Simulation summary

formula & symmetry & case & functional & remark & result & expt. \\
\hline
SbAsTe$_{3}$ & C2/m, No. 12 & start: HSE06 & G0W0 from HSE06 (with r2SCAN's spin-orbit coupling added) & - & minimum direct G0W0 band gap with spin-orbit coupling (HSE06 starting point) 0.55 eV; smallest vertical gap relative to the band gap E$_{g}$, both from HSE06-based G₀W₀ with spin-orbit effects included 0.09 eV & - \\
C10H17 & P-1 & - & HSE06+D3 & - & atomic volume 8 Å^3/atom & - \\
HgGe$_{6}$SiSbAs & Imm2, No. 44 & - & DFT-r2SCAN & - & magnetization M 0.0 Bohr magnetons per atom & - \\
Be4AsTe3 & I-42m & spin-orbit: if heavy & Ziman's formula (on r2SCAN's electron-phonon coupling, with PBEsol's spin-orbit correction) & - & r2SCAN phonon-limited temperature coefficient of resistivity α at 300 K with any correction for spin-orbit coupling 0.442 % per K & - \\
yttrium copper sulfide YCuS$_{2}$ & P3m1, No. 156 & - & DFT-r2SCAN & - & ΔH$_{f}$ -1.6 eV/atom & - \\
BeGaAsTe & R3m & - & DFT-HSE06 & - & min[E$_{CB2}$(k) − E$_{CB1}$(k)] for k near the CBM (HSE06, up to 5 eV) 0.40 eV & - \\
LaSbSiO6 & P-6c2 & - & HSEsol & - & theoretical lowest direct bandgap 6.16 eV; theoretical band gap with SOC 5.84 eV; density 5.77 g/cm3; energy relative to competing phases 9 meV atom⁻¹ & - \\
Ta6O & C2/c & - & DFT-r2SCAN & - & magnetization M 0.0 Bohr magnetons per atom & - \\
Gd$_{2}$Y$_{2}$O$_{4}$TeF$_{2}$ & P2$_{1}$/c, No. 14 & - & DFT-r2SCAN & - & shear modulus 46 GPa; elastic modulus 118 GPa & - \\
Ti3WC4 & C2/m & - & DFT-PBEsol & - & shear modulus 221 GPa; elastic modulus 533 GPa & - \\
MgBe2H6 & P-31m & - & DFT-r2SCAN & - & theoretical E$_{gap}$ 3.7 eV & - \\
cesium manganese phosphide CsMnP & P4/nmm, No. 129 & temperature: 300 & r2SCAN+rVV10 & - & τ$_{4ph}$⁻¹/τ$_{tot}$⁻¹ for heat-carrying modes (r2SCAN-BTE, T = 300 K) 11.0 %; phonon mean free path at 50% cumulative lattice thermal conductivity at 300 K (BTE, r2SCAN) 36.9 nm & - \\
Sr$_{2}$Mg$_{2}$Ta$_{3}$Fe$_{2}$Ni$_{2}$Sb$_{5}$S$_{2}$ & I-4m2, No. 119 & - & DFT-r2SCAN & - & atomic volume 21 Å^3/atom & - \\
magnesium telluride & R-3m, No. 166 & (01-15) surface & DFT-r2SCAN & may be polar & surface energy σ 0.6 J m⁻² & - \\
Cs3AsTe3 & P213 & - & DFT-r2SCAN & - & atomic volume 51 Å^3/atom & - \\
monoclinic Nd3 O14 Pb1 Sn3 Ta1 & C2/c & - & DFT-r2SCAN & - & shear modulus 90 GPa; elastic modulus 230 GPa & - \\
magnesium titanium iridium oxide MgTiIrO$_{6}$ & P4$_{2}$nm, No. 102 & - & r2SCAN+U & - & ΔH$_{f}$ -2.1 eV/atom & - \\
TiNiPt$_{2}$ intermetallic & P4/mmm, No. 123 & - & DFT-r2SCAN & - & ΔH$_{f}$ -0.8 eV/atom & - \\
cobalt gallium phosphide Co$_{6}$GaP$_{2}$ & P-62m, No. 189 & - & r2SCAN, with independent particles & - & film k at 193 nm 1.90; refractive index n of the film at 193 nm 1.89; layer thickness d (OD = 3, λ = 193 nm) 56 nm & - \\
A-type scandium sesquioxide & - & - & DFT-r2SCAN & - & bulk modulus B 184 GPa & Sc2O3 (Ia-3): bulk modulus 198 GPa (single crystal, equation of state) \\
lithium beryllium tantalum oxide LiBeTaO$_{4}$ & Pnma, No. 62 & temperature: 300 & DFT-r2SCAN & - & κ$_{L}$ along the highest-κ direction at 300 K (r2SCAN, BTE) 8.79 W m⁻¹ K⁻¹; lattice contribution to the thermal conductivity at 300 K (directional average, single isotope per element, r2SCAN + BTE) 6.54 W m⁻¹ K⁻¹; τ$_{4ph}$⁻¹/τ$_{tot}$⁻¹ for heat-carrying modes (r2SCAN-BTE, T = 300 K) 7.2 %; phonon mean free path at 50% cumulative lattice thermal conductivity at 300 K (BTE, r2SCAN) 20.9 nm; r2SCAN phonon thermal conductivity in the a direction at 300 K from Boltzmann transport theory 4.03 W m⁻¹ K⁻¹; b-axis lattice thermal conductivity at 300 K from the Boltzmann transport equation with r2SCAN 8.79 W m⁻¹ K⁻¹ & - \\
Cu$_{3}$Zn$_{2}$Ga intermetallic & Pmma, No. 51 & - & DFT-r2SCAN & - & bulk modulus B 130 GPa & - \\
KGaAl2SnP4 & P63mc & temperature: 300 & DFT-HSE06 & - & phonon thermal conductivity along c at 300 K from Boltzmann transport calculations with the HSE06 hybrid functional 1.81 W m⁻¹ K⁻¹ & - \\
K$_{6}$MnZrTiO$_{4}$F$_{8}$ & C2/m, No. 12 & - & r2SCAN+rVV10 & - & largest atomic magnetic moment 4.14 Bohr magnetons; magnetic polarization J 0.00 T; lowest energy among non-FM spin configurations, referenced to FM -40 meV per magnetic atom & - \\
Ag$_{2}$Ru$_{3}$Te$_{6}$S & Pm, No. 6 & - & DFT-r2SCAN & - & ΔH$_{f}$ -0.3 eV/atom & - \\
Be$_{2}$Sn$_{2}$As$_{3}$P & C2, No. 5 & - & r2SCAN's bands fitted to HSE06's (with spin-orbit coupling) & - & electronic band gap used (HSE06 hybrid functional, spin-orbit effects included) 1.26 eV & - \\
BaPbLa$_{2}$Ga$_{2}$O$_{8}$ & P2$_{1}$, No. 4 & - & DFT-r2SCAN & - & ΔH$_{f}$ -2.7 eV/atom & - \\
calcium hafnium tantalum oxide Ca$_{2}$HfTaO$_{6}$ & P2$_{1}$/c, No. 14 & - & DFT-r2SCAN & - & density 7.14 g/cm3; energy relative to competing phases 85 meV atom⁻¹; E$_{coh}$ 6.89 eV/atom; DOS(E$_{F}$) 0.14 per eV per atom & - \\
Y$_{3}$NiRh$_{2}$ intermetallic & Pnma, No. 62 & - & phonons alone in r2SCAN, at 300 K & - & electron MFP at 300 K (r²SCAN, incl. SOC correction if any) 6.2 nm; phonon contribution to the electrical resistivity at 300 K 45.31 μΩ·cm & - \\
magnesium nickel oxide MgNi$_{2}$O$_{3}$ & Immm, No. 71 & - & r2SCAN+U & - & MFP above which phonons contribute half of κ$_{L}$ at 300 K from the Boltzmann transport equation with r²SCAN+U 327.3 nm; four-phonon scattering fraction for heat-carrying modes at 300 K from the Boltzmann transport equation with r2SCAN+U 6.0 % & - \\
nickel aluminum silicide NiAlSi & F-43m, No. 216 & - & r2SCAN, for the best-conducting or the mean polarisation & - & E$_{pl}$ of the lowest plasmon mode (best-conducting or average polarization) 2.01 eV & - \\
cadmium zinc antimonide CdZnSb$_{2}$ & Pca2$_{1}$, No. 29 & - & DFT-r2SCAN & - & shear modulus 24 GPa; elastic modulus 62 GPa & - \\